DFT results

* Bi$_{2}$GaInO$_{6}$ (P-6m2): MACE-MPA-0 (machine-learned potential) atomic volume 14.7 Å3/atom
* ZrSnS$_{4}$, two-dimensional crystal, -1% biaxial strain in its plane: DFT (PBEsol) electron affinity χ 6.42 eV
* VMoH (Cm): DFT (PBE) DOS near E$_{F}$ (about ±0.2 eV) 0.400 states/eV per atom, mean Fermi speed 5.388 10⁵ m/s
* cubic indium nitride, +3% uniaxial strain along [110]: DFT (PBE) lowest zone-center optical phonon frequency (negative if imaginary) 418.7 1/cm
* Ru3Ir (Pmm2), +3% biaxial strain in the (001) plane: revTPSS DOS near E$_{F}$ (about ±0.2 eV) 0.926 states/eV per atom
* ZrTiTe$_{4}$, two-dimensional crystal, -1.2% biaxial strain in its plane: HSE06 hybrid DFT electron work function 4.92 eV
* TaGe (F-43m): DFT (PBEsol) (remark: without LO-TO splitting) ω$_{max}$(Γ) 244 1/cm
* In$_{2}$TeN (Ama2): DFT-LDA average electron effective mass 0.42 m_e
* ZrHfSi4 (P2/c): SevenNet-0 (machine-learned potential) (remark: without LO-TO splitting) ω$_{max}$(Γ) 299 1/cm
* CsLaTiNbO$_{6}$ (F-43m): DFT (PBE) atomic volume 13.5 Å3/atom
* Cd$_{2}$TiSiO$_{6}$ (Fm-3m): r2SCAN+D3(BJ) elastic tensor component C$_{44}$ 127.7 GPa, Poisson's ratio (Hill) 0.292, aggregate compressional wave velocity V$_{P}$ 7.685 km s⁻¹, aggregate shear-wave velocity V$_{S}$ 4.167 km s⁻¹, Debye temperature from elastic constants 641.4 K
* Hg$_{3}$S$_{2}$Se (P3m1): PET-OMAD-S (machine-learned potential) elastic tensor component C$_{44}$ 11.88 GPa, Poisson's ratio (Hill) 0.383, aggregate compressional wave velocity V$_{P}$ 3.058 km s⁻¹, aggregate shear-wave velocity V$_{S}$ 1.334 km s⁻¹, Debye temperature from elastic constants 150.5 K
* SiSn (P6$_{3}$mc): GFN1-xTB (tight binding) relative total energy (Cm phase taken as zero) 197.8 meV/atom
* nickel selenide (P4/nmm): optB88-vdW (remark: doubtful: it includes the strain energy of another functional's geometry) heat of formation -0.08 eV per atom; vs lab value: NiSe (phase not stated): formation enthalpy -14.1 kcal/mol, or -0.306 eV/atom (298 K)
* strontium titanate (R3m): DFT (PBE) atomic volume 12.3 Å3/atom; vs lab value: SrTiO3 (Pm-3m): volume 11.91 Å³/atom (diffraction)
* Ga5AlAs6 (Cm), -1.5% biaxial strain in the (001) plane: DFT (PBE) reciprocal of the direction-averaged inverse hole effective mass 0.084 m_e, energy relative to the unstrained structure 5.188 meV/atom, half-trace of the in-plane stress tensor (compression negative) -2.340 GPa
* LiNb$_{2}$O$_{5}$ (Pnma): optB88-vdW (remark: doubtful: it includes the strain energy of another functional's geometry) heat of formation -2.82 eV per atom
* wurtzite aluminum antimonide, -1.2% biaxial strain in the (0001) plane: DFT (PBE) relative change in the (0001) interplanar spacing 0.547 %
* vanadium pentoxide (I4/mmm): DFT (PBE) unit cell dimension a 4.976 Å, unit-cell parameter c 8.811 Å, theoretical density 2.769 g/cm^3, mean nearest-neighbor separation 1.791 Å; vs lab value: V2O5 (orthorhombic, Pmmn): density 3.35 g/cm³
* KBiHf2O6 (Amm2), -1.5% biaxial strain in the (100) plane: DFT (PBEsol) computed band gap 3.52 eV
* Hf$_{2}$Si$_{2}$PI (P4mm): PET-OMat-S (machine-learned potential) atomic volume 19.5 Å3/atom
* NbZr$_{2}$N$_{3}$ (P-3m1): LAK computed band gap 0.00 eV
* GeSi$_{3}$C$_{3}$Sn (C2): PET-OMAD-S (machine-learned potential) Debye temperature from elastic constants 623.5 K
* 6H-SiC (P63mc), started as P63mc (form 1): MEAM (force field) atomic volume 10.4 Å3/atom; vs lab value: volume 10.36 Å³/atom (6-layer polytype, diffraction)